At the r2SCAN+D4 level, Al1 O4 P1 in C222_1 shows a cell volume per atom of 13.9 Å³/atom. Experimentally, Al1 O4 P1 (P3121) has a volume of 12.89 Å³/atom (diffraction).

At the HSE06 hybrid DFT level, orthorhombic PbF2 shows an optical dielectric constant of 3.17, a frequency of the lowest-lying optical mode of 24 1/cm and a maximum phonon frequency ω_max of 371 1/cm. As measured, PbF2 (phase not stated) has an electronic permittivity of 3.08.

At the HSE06 hybrid DFT level, KSn2F5 (potassium tin fluoride) in P3 shows a computed direct band gap of 3.89 eV and a computed electronic band gap Eg with SOC included of 3.87 eV.

According to r2SCAN meta-GGA, tetragonal BiOCl has a net magnetization of 0.00 μB/atom.

According to r2SCAN+rVV10, Tl4HgBr6 in P4/mnc has a heat of formation of -0.86 eV/atom.

According to DFT (PBEsol), Li2SrAg2 in I4/mmm has a minimum eigenvalue of the electron-phonon resistivity tensor ρe-ph at 300 K of 6.90 micro-ohm cm, a maximum-to-minimum directional resistivity ratio of 2.58, a ρph(77 K) from Ziman's resistivity formula of 2.13 micro-ohm cm, a temperature coefficient of the phonon-limited resistivity at 300 K of 0.36 % per K, a Drude scattering time τ at 300 K of 16.7 fs and a PBEsol plasma energy of 5.01 eV.

According to HSE06 hybrid DFT, Cl3 Hg1 In1 Te1 in P2_1/m has a computed band-gap energy of 3.15 eV.

According to r2SCAN meta-GGA, Sr3ZnNb2O9 (strontium zinc niobium oxide) in P-3m1 has a heat of formation of -3.00 eV/atom.

At the DFT (PBEsol) level, La2N in R-3m shows an electron-phonon-coupling-weighted log-average phonon energy of 13.0 meV, a λL (clean limit) of 69 nm, a ξ0 (clean limit) of 247 nm, a superconducting gap variation over the Fermi surface of 109 % and a product λ⟨ω²⟩ of EPC constant and mean square phonon frequency of 225 meV².

At the isotropic Eliashberg theory in PBEsol level, ZrNbB2 (zirconium niobium boride) in Amm2 shows a superconducting critical temperature Tc from the isotropic Eliashberg equations of 0.0 K.

At the r2SCAN meta-GGA level, filled skutterudite BaOs4As12 shows a mass density of 9.35 g/cm³, an energy above the convex hull of competing phases of 20 meV atom⁻¹, an E_coh of 4.42 eV/atom and a Fermi-level density of states of 0.65 per eV per atom.

At the r2SCAN meta-GGA level, KAlSe2 (potassium aluminum selenide) in I4/mcm shows a heat of formation of -1.32 eV/atom.

According to r2SCAN meta-GGA, Br2 O4 Sr3 Te1 in Amm2 has a computed direct band gap of 4.05 eV.

According to r2SCAN+rVV10, RbK2PtGe4 (rubidium potassium platinum germanide) in Pmmn has a heat of formation of -0.30 eV/atom.

At the r2SCAN+rVV10 level, Nb5Te4 (niobium telluride) in I4/m shows an energy width of the hyperbolic regime of 0.00 eV, a chroma C* of 5, a CIE L* of 75, an a* (+ red, − green) of 0.00, a b* of 5 and a smallest principal value of ħω_p of 2.53 eV.

According to DD-r2SCANH with spin-orbit coupling, RbNa2Nb3O9 (rubidium sodium niobium oxide) in Pmc2_1 has a difference between the lowest direct and fundamental band gaps (E_dir − Eg) in DD-r2SCANH of 0.16 eV.